At the r²SCAN0 level, Cd1 Ge1 Se4 Zn1 [I-4] (biaxial ε∥ = -4.5%, (001) plane) shows a calculated direct gap Eg,dir of 2.726 eV.

According to LDA, C14H14Cl2ZnN2O [P-1] (at the lattice parameters of C14H14Cl2HgN2O) (remark: doubtful) has an electron band mass of 6.86 m_e.

At the RPA@r²SCAN level, V2Cr3 [I4/mmm] shows a heat of formation of -0.07 eV per atom.

According to MACE-MPA-0+D3(BJ) (machine-learned potential), Hg1 K2 Se4 Si1 [I-42m] has an elastic stiffness c44 of 4.86 GPa, a Poisson's ratio (Hill) of 0.325, a polycrystalline longitudinal sound velocity of 2.884 km s⁻¹, an aggregate shear-wave velocity VS of 1.470 km s⁻¹ and an elastic-constant Debye temperature TD of 163.0 K.

At the GGA-PBEsol level, Cd5 Mg1 Se1 Te5 [P3m1] shows a volume of 33.0 Å3/atom.

At the GGA-PBEsol level, ScHf3C2Te2 [P-3m1] (P-3m1 order with 17% unlike pairs) shows a volume of 17.2 Å3/atom.

At the GGA-PBEsol level, face-centered cubic metallic rhodium (biaxial ε∥ = -2%, (110) plane) shows a volume of 13.2 Å3/atom. In experiments on unstrained Rh (Fm-3m), the volume is 13.75 Å³/atom (diffraction).

According to GGA-PBEsol, As1 Au3 Cd2 O6 [C2/m] has a heat of formation of -0.73 eV per atom.

According to LDA, TaFe4Hg intermetallic [F-43m] (at the lattice parameters of TaFe4Zn) has a magnetic moment of 0.82 μB per atom.

At the HSE level, ordered SnTe0.75Se0.25 [Pm-3m] shows a volume of 30.9 Å3/atom.

At the GGA-PBEsol level, gallium platinum nickel nitride (Ga2PtNiN) [P4/mmm] (external pressure of 10 GPa) shows a volume of 11.9 Å3/atom.

According to LDA, Hf5PbSe8 [C2/m] has a density of states within about 0.4 eV of the Fermi energy of 0.460 states/eV per atom.

At the PBEsol+D3(BJ)+U+SOC level, As1 Ba2 Cs2 Sb1 [P4mm] shows an electron band mass of 0.26 m_e.

At the optPBE-vdW level, strontium cobalt palladium oxide (SrCoPdO6) [P-31m] (+2% strain along [0001], no Poisson relaxation) shows a largest local magnetic moment (spin contribution) of 1.105 μ_B.

According to GW (G0W0@HSE06), bismuth gallium iron oxide (BiGa2FeO6) [R3] (remark: not the ground state) has a calculated band gap Eg of 3.63 eV.

At the TPSSh level, lead cadmium tin telluride (Pb3CdSnTe5) [R3m] (biaxial ε∥ = +1.6%, (0001) plane) shows a calculated band gap Eg of 0.95 eV.

According to HISS, Fe2Pd3Ni3 intermetallic [Pmmm] has a calculated band gap Eg of 0.00 eV.

At the SevenNet-l3i5 (machine-learned potential) level, Cd1 O6 Te1 Ti1 [P-31c] shows an aggregate shear-wave velocity VS of 2.700 km s⁻¹ and an elastic-constant Debye temperature TD of 384.4 K.

According to PET-OMat-S (machine-learned potential), copper nickel indium antimonide (CuNi2InSb) [P3m1] has an elastic stiffness c44 of 44.37 GPa, a Poisson's ratio (Hill) of 0.322, a polycrystalline longitudinal sound velocity of 4.477 km s⁻¹, an aggregate shear-wave velocity VS of 2.294 km s⁻¹ and an elastic-constant Debye temperature TD of 302.2 K.

According to LDA, calcium cobalt palladium germanide (CaCoPdGe2) [I-4m2] has a magnetic moment of 0.14 μB per atom.

At the PET-OMat-S (machine-learned potential) level, Ti2Co4CuRh intermetallic [P4/mmm] (external pressure of 10 GPa) shows a volume of 11.5 Å3/atom.

According to SevenNet-l3i5 (machine-learned potential), manganese iron lead silicide (Mn4Fe2PbSi) [P-4m2] (remark: doubtful: it relaxed to a cell whose proportions differ from the given one's by over 8%) has an elastic stiffness c44 of 72.38 GPa, a Poisson's ratio (Hill) of 0.342, a polycrystalline longitudinal sound velocity of 4.969 km s⁻¹, an aggregate shear-wave velocity VS of 2.434 km s⁻¹ and an elastic-constant Debye temperature TD of 346.2 K.

At the GGA-PBEsol level, Pu2Rh2In intermetallic [P4/mbm] (+1.6% [100] uniaxial strain) shows a magnetic moment of 1.96 μB per atom.

According to rigid-ion Morse (force field), Mg2Zn2SiGeO8 [Cm] (at 12 GPa) has a volume of 9.9 Å3/atom.